First-principles data

formula & symmetry & system & method & remark & result & measured \\
\hline
Ti$_2$CN & No. 166 & (11-20)-oriented surface, 4.5 Å thick & PBE & - & surface energy γ 3.3 J m-2 & - \\
ordered Hf$_{0.5}$Ti$_{0.5}$O$_2$ & No. 119 & - & GW (G0W0@PBE) & - & theoretical bandgap energy 3.8 eV & Hf0.5Ti0.5O2 (orthorhombic, Pbcn): optical gap 3.42 eV (film, annealed, indirect allowed transition, XPS Hf:Ti 0.38:0.62, optical absorption) \\
InGa$_2$PAs$_2$ & No. 156 & - & PBEsol & - & theoretical energy gap between occupied and unoccupied states 0.000 eV & - \\
BaSO3 & P21/m & - & PBEsol & - & formation energy -2.3 eV per atom & formation enthalpy -282.6 kcal/mol (298 K) \\
CuAl$_6$ & No. 12 & (100)-oriented surface, 13.3 Å thick & PBE+D2 & doubtful: it includes the strain energy of another functional's geometry & surface energy γ 1.3 J m-2 & - \\
ordered In$_{0.5}$GaAl$_{0.5}$O$_3$ & No. 146 & neutral vacant In site, 40-atom host supercell & PBE & - & theoretical widest gap in the density of states around E$_F$ 2.177 eV; theoretical energy gap between occupied and unoccupied states 0.018 eV & - \\
alpha-cesium fluorosulfite & - & (010)-oriented surface, 9.5 Å thick & PBEsol & - & average nearest-neighbour interatomic distance 1.856 angstrom; vertical distance between the film's topmost and bottommost nuclei 8.493 angstrom; minimum atomic pair distance r$_{min}$ 1.468 angstrom & - \\
niobium diarsenide & No. 12 & (100)-oriented surface, 12.1 Å thick & PBEsol & - & work function 4.7 eV & - \\
WC-type niobium mononitride & - & - & PBEsol & - & formation energy -1.4 eV per atom & NbN (hexagonal): formation enthalpy -55.9 kcal/mol (298 K) \\
NaNCO & No. 160 & (11-20)-oriented surface, 5.2 Å thick & LDA & - & theoretical lowest direct bandgap 4.404 eV & - \\
Hf2TiS6 & C2/m & sheet, 2 layers & LDA & - & ionisation energy 6.3 eV & - \\
SrCuO2 & Cmcm & (001) surface, 6.0 Å film & PBEsol & - & theoretical bandgap energy 0.0 eV & bulk SrCuO2 (Cmcm): band gap 1.42 eV (single crystal, 300 K, polarized absorption) \\
MoReS$_2$Se$_2$ & No. 8 & - & PBE+D3(BJ) & - & formation energy -0.6 eV per atom & - \\
MoReS4 & Cm & sheet, 1 layer & PBE & - & DOS near E$_F$ (about ±0.2 eV) 0.502 states/eV per atom & - \\
NbCoNiSi$_2$ & No. 119 & (100)-oriented surface, 7.1 Å thick & PBE & - & DOS near E$_F$ (about ±0.2 eV) 0.905 states/eV per atom & - \\
lithium nitride hydride & No. 88 & (001)-oriented surface, 12.3 Å thick & rSCAN & - & EA 1.4 eV & - \\
TaVN2 & P-6m2 & (11-20) surface, 4.3 Å film & r2SCAN & doubtful: it includes the strain energy of another functional's geometry & surface energy γ 3.1 J m-2 & - \\
Cu$_2$GeSe$_4$ & No. 121 & (101)-oriented surface, 9.5 Å thick & PBE & - & DOS near E$_F$ (about ±0.2 eV) 0.625 states/eV per atom & - \\
Al$_6$P$_3$SbAs$_2$ & No. 6 & - & r2SCAN & - & formation energy -0.6 eV per atom & - \\
VS2 & P-3m1 & sheet, 1 layer & r2SCAN & - & work function 5.5 eV & - \\
Hf$_2$CrN$_3$ & No. 69 & - & PET-OMat-S (machine-learned potential) & - & atomic volume 11 Å³ per atom & - \\
TiSi & Cmmm & (100) surface, 9.1 Å film & LDA & doubtful & DOS near E$_F$ (about ±0.2 eV) 0.776 states/eV per atom & - \\
MnP-type palladium monogermanide & - & (001)-oriented surface, 9.5 Å thick & PBE & - & average nearest-neighbour interatomic distance 2.519 angstrom; vertical distance between the film's topmost and bottommost nuclei 8.484 angstrom; minimum atomic pair distance r$_{min}$ 2.491 angstrom & - \\
4H-silicon carbide & - & (10-10)-oriented surface, H-capped slab of thickness 10.7 Å & SCAN & - & ionisation energy 5.2 eV & - \\